DFT results

Crystal & Symmetry & System & Theory & Remark & Result & lab value \\
\hline
rhombohedral intermetallic FeCo$_{3}$Ni$_{4}$ & #160 & (11$\bar{2}$0) face, 4.9 Å thick layer & MEAM (force field) & - & γ$_{surf}$ 2.1 J m-2 & - \\
famatinite Cu$_{3}$SbS$_{4}$ & - & Na$_\text{Cu}$ defect (site 1 of 2), sublattice concentration 1/12 & DFT-LDA & doubtful: it includes the strain energy of another functional's geometry & energy of substitution -0.9 eV & - \\
Ba5Ag2Sn & Fmmm & neutral Ba vacancy (site 1 of 3), 32-atom cell & HSE06 hybrid DFT & - & density of electronic states g(E) within roughly 0.4 eV on either side of the Fermi level 0.736 states/eV per atom & - \\
TaNbP2 & C2 & Hf substituting for Ta (site 2 of 2), 1 in 9 & r2SCAN meta-GGA & - & energy of substitution -0.4 eV & - \\
In2Ge2O7 & Fd-3m & Rh substituting for In, 1 in 8 & r2SCAN meta-GGA & - & a-axis lattice constant 9.720 angstrom; average of the 2 shortest interatomic distances from the doping site 2.025 angstrom; volumetric strain based on volume per atom -0.544 % & - \\
trigonal intermetallic NiCu$_{5}$ & #164 & (11$\bar{2}$0) face, 5.0 Å thick layer & MEAM (force field) & - & γ$_{surf}$ 1.5 J m-2 & - \\
wurtzite zinc sulfide & - & Ti$_\text{Zn}$ defect, sublattice concentration 1/18 & MGGAC & - & total spin moment per cell 2.018 μ_B; largest local magnetic moment (spin contribution) 1.595 μ_B & - \\
hexagonal Ta$_{3}$S$_{4}$ (tantalum sulfide) & #176 & (0001) face, 6.6 Å thick layer & N12 & doubtful: it includes the strain energy of another functional's geometry & γ$_{surf}$ 1.0 J m-2 & - \\
orthorhombic Pb$_{8}$S$_{7}$Se & #65 & Pb$_\text{i}^{0}$ defect, 32-atom supercell, elemental reference states & HSE06 hybrid DFT & doubtful: it includes the strain energy of another functional's geometry & formation enthalpy 3.6 eV & - \\
rhombohedral InGa$_{4}$AsSb$_{4}$ & #160 & - & DFT-LDA & doubtful: it includes the strain energy of another functional's geometry & formation energy -0.1 eV per atom & - \\
alpha-NaFeO2-type KCeS$_{2}$ & - & - & r2SCAN meta-GGA & - & largest local magnetic moment (spin contribution) 0.980 μ_B & ordered moment 0.32 μB (delafossite, rhombohedral, for Ce, 0.072 K, neutron powder diffraction) \\
triclinic Mg$_{2}$CuAs$_{2}$O$_{8}$ & #2 & V$_\text{O}^{0}$ defect (site 1 of 4), simulation box of 26 atoms & DD-r²SCANH & doubtful & theoretical largest spacing between adjacent energy levels near the Fermi level 4.909 eV & - \\
orthorhombic HfTiNbSi$_{6}$ (hafnium titanium niobium silicide) & #44 & (110) face, 9.1 Å thick layer & HSE06 hybrid DFT & - & WF 3.9 eV & - \\
monoclinic Cd$_{5}$S$_{2}$SeTe$_{2}$ & #8 & V$_\text{S}^{0}$ defect (site 1 of 2), simulation box of 30 atoms & GW (G0W0 from r²SCAN) & - & theoretical largest spacing between adjacent energy levels near the Fermi level 1.756 eV; theoretical highest occupied to lowest unoccupied eigenvalue gap 1.756 eV & - \\
Pt$_{2}$Se$_{3}$Te & - & V$_\text{Pt}^{0}$ defect (next to 4 Se and 2 Te) in a sheet, 24-atom supercell, elemental reference states & r²SCAN+D3(BJ) & - & formation enthalpy 2.8 eV & - \\
tetragonal intermetallic NbRu$_{3}$Co$_{2}$Al$_{4}$ & #99 & V$_\text{Ru}^{0}$ defect (next to 8 Al, 2 Co and 4 Ru), simulation box of 40 atoms & r2SCAN meta-GGA & - & average outward movement of the atoms coordinating the defect site 0.000 angstrom; maximum host-atom displacement Δr$_{max}$ 0.041 angstrom & - \\
Na3Sn2F6Cl & R-3c & Bi substituting for Sn, 1 in 4 & r2SCAN meta-GGA & - & energy of substitution 1.8 eV & - \\
monoclinic Pb$_{7}$S$_{2}$Se$_{2}$Te$_{3}$ & #12 & Li$_\text{i}^{0}$ defect, simulation box of 42 atoms & vdW-DF-cx & doubtful & total spin moment per cell 0.002 μ_B; largest local magnetic moment (spin contribution) 0.000 μ_B & - \\
MgZn3O4 & I4/mmm & (100) surface, 6.4 Å film & rigid-ion Morse (force field) & - & γ$_{surf}$ 1.0 J m-2 & - \\
rhombohedral intermetallic LaRh$_{2}$CoGa$_{4}$ & #166 & (11$\bar{2}$0) face, 6.2 Å thick layer & r2SCAN meta-GGA & - & density of electronic states g(E) within roughly 0.2 eV on either side of the Fermi level 0.625 states/eV per atom & - \\
tetragonal uranium oxysulfide & #129 & As$_\text{S}$ defect, sublattice concentration 1/8 & optPBE-vdW & - & total spin moment per cell 14.53 μ_B; largest local magnetic moment (spin contribution) 1.906 μ_B & - \\
tetragonal BaMgAsF & #129 & (100) face, 10.9 Å thick layer & r²SCAN+SOC & - & E$_{vac}$ − E$_{VBM}$ 3.9 eV & - \\
monoclinic AlGaS$_{3}$ (aluminum gallium sulfide) & #9 & - & DFT-LDA & - & hole effective mass (harmonic mean over directions) 0.737 mₑ & - \\
tetragonal intermetallic TiMo$_{8}$ & #139 & (110) face, 13.3 Å thick layer & HSE06 hybrid DFT & - & theoretical bandgap energy 0.0 eV & - \\
tetragonal intermetallic MgPt$_{6}$Bi & #123 & V$_\text{Pt}^{0}$ defect (next to 4 Mg and 8 Pt), 32-atom supercell, elemental reference states & r²SCAN+SOC & doubtful: it includes the strain energy of another functional's geometry & formation enthalpy 1.8 eV & - \\
RhIn2 & I4/mcm & neutral B interstitial, 24-atom cell, Rh-rich & r²SCAN+SOC & doubtful: it includes the strain energy of another functional's geometry & formation enthalpy 2.0 eV & - \\
HfNbCS & P-6m2 & Ta substituting for Nb, 1 in 8 & r²SCAN+SOC & - & energy of substitution 0.2 eV & - \\
orthorhombic cesium tetrabromogallate & #62 & V$_\text{Br}^{0}$ defect (site 1 of 3), 24-atom supercell, elemental reference states & HSE06 hybrid DFT & doubtful: it includes the strain energy of another functional's geometry & formation enthalpy 2.6 eV & - \\
rhombohedral RhTe$_{6}$Br$_{3}$ & #167 & S$_\text{Br}$ defect, sublattice concentration 1/12 & GGA-PBEsol & doubtful: it includes the strain energy of another functional's geometry & energy of substitution 1.7 eV & - \\
CsNaZnS2 & C2/c & (100) surface, 10.0 Å film & r2SCAN meta-GGA & - & conduction band minimum below the vacuum level 2.7 eV & - \\
tetragonal MgSn$_{3}$O$_{4}$ (magnesium tin oxide) & #107 & atomically thin sheet, 1-layer & r2SCAN meta-GGA & doubtful: differences from other cells or methods may come from unequal k-meshes, smearings or other settings & CBM effective mass 0.43 mₑ & - \\
hafnium oxide & - & (110)-oriented slab, thickness t ≈ 11 Å & HSE06 hybrid DFT & - & theoretical bandgap energy 5.2 eV & - \\